Computed values

MgAgTe2 (Amm2)
functional: HSE
remark: doubtful: it relaxed to a cell whose proportions differ from the given one's by over 8%
density of electronic states g(E) within roughly 0.2 eV on either side of the Fermi level: 0.318 states/eV per atom
mean Fermi speed: 6.785 10⁵ m/s

MgCoGe (P4/nmm), under biaxial strain of +0.75% in the (001) plane
functional: r²SCAN+rVV10
theoretical VBM–CBM gap: 0.00 eV

cubic potassium tantalate
functional: GGA-PBEsol
remark: without LO-TO splitting
highest phonon wavenumber at q = 0 (without LO–TO splitting): 533 cm⁻¹
measured: highest zone-centre phonon = 546 cm⁻¹ (single crystal, 300 K, hyper-Raman scattering)

Hf3Au2 (I4/mmm)
functional: r²SCAN
ΔHf: -0.41 eV/atom

MgZn7S7Se (P3m1)
functional: GGA-PBEsol
ΔHf: -0.86 eV/atom

ordered Sr2.5Ca0.5Ag2Hg (C2/m), at the lattice parameters of Sr5CaAg4Zn2
functional: GGA-PBEsol
minimum optical phonon frequency ω_min at the Γ point (imaginary modes negative): 28.57 cm⁻¹

NbW2Mo9 (Immm), under biaxial strain of +1.5% in the (010) plane, other dimensions fixed
functional: GGA-PBEsol
remark: without LO-TO splitting
highest phonon wavenumber at q = 0 (without LO–TO splitting): 259 cm⁻¹

ordered Ir3Si0.5Ge0.5 (I-42m), under uniaxial strain of +2.25% in the [001] direction, other dimensions fixed
functional: r²SCAN
minimum optical phonon frequency ω_min at the Γ point (imaginary modes negative): 52.11 cm⁻¹

2H-YCuO2 (P6_3/mmc), under biaxial strain of -1% in the (0001) plane
functional: r²SCAN
(0001) out-of-plane strain: 0.651 %

NaAgTl2S2Se2 (C2)
functional: TASK
effective mass of electrons: 0.18 m_0

Al3BiSb2O6 (C2/m)
functional: GGA-PBEsol
Bi–neighbour distance averaged over the 2 closest atoms: 2.381 Å
Sb–neighbour distance averaged over the 2 closest atoms: 2.336 Å

HfNi2P2 (P-3m1), at the lattice parameters of TaNi2P2
functional: r²SCAN
ρλ along the c-axis: 7.620 10⁻¹⁶ Ω m²

CoPtF6 (R-3), under biaxial strain of +1.6% in the (10-10) plane, other dimensions fixed
functional: SevenNet-l3i5 (machine-learned potential)
minimum optical phonon frequency ω_min at the Γ point (imaginary modes negative): 80.77 cm⁻¹

rubidium tribromide (P-1)
functional: GGA-PBEsol
remark: without LO-TO splitting
highest phonon wavenumber at q = 0 (without LO–TO splitting): 166 cm⁻¹

Sn3Se4Te2 (P-3m1), -1.6% uniaxial strain parallel to [11-20]
functional: rVV10
minimum optical phonon frequency ω_min at the Γ point (imaginary modes negative): 18.51 cm⁻¹

Pb3Sn2Se4Te (R3m)
functional: GGA-PBEsol
remark: without LO-TO splitting
highest phonon wavenumber at q = 0 (without LO–TO splitting): 150 cm⁻¹

MgTiPtCu (F-43m)
functional: SOGGA11
C44: 78.94 GPa
VRH Poisson's ratio: 0.336
longitudinal sound velocity vl (polycrystalline): 4.702 km/s
vt (polycrystal): 2.339 km/s
Debye temperature from elastic constants: 312.4 K

D022 NbPd3 (I4/mmm), -1.5% biaxial strain in the (110) plane
functional: GGA-PBEsol
minimum optical phonon frequency ω_min at the Γ point (imaginary modes negative): 153.8 cm⁻¹

ordered TaSi0.5Ge1.5 (Cm), at the lattice parameters of Mo2SiGe3
functional: r²SCAN
λep: 0.246
electron mean free path λ (300 K): 16.31 nm

ordered CaIn0.5Ga0.5N (P4mm), at 6 gigapascals
functional: r²SCAN+SOC
density of electronic states g(E) within roughly 0.2 eV on either side of the Fermi level: 0.127 states/eV per atom

Zn3Se2Te (Imm2), under biaxial strain of +1.5% in the (001) plane
functional: r²SCAN
volume: 24.9 A^3/atom

Sn4GeTe5 (I4)
functional: HISS
volume: 31.4 A^3/atom

Ir3Co (Pm-3m), on the lattice of Ir3Rh
functional: HSE12s
theoretical VBM–CBM gap: 0.00 eV

BaCoNiP2 (I-4m2)
functional: LAK
density of electronic states g(E) within roughly 0.2 eV on either side of the Fermi level: 0.516 states/eV per atom
spin polarization ratio near the Fermi energy: 26.74 %
largest local spin magnetic moment μ_spin: 1.364 μ_B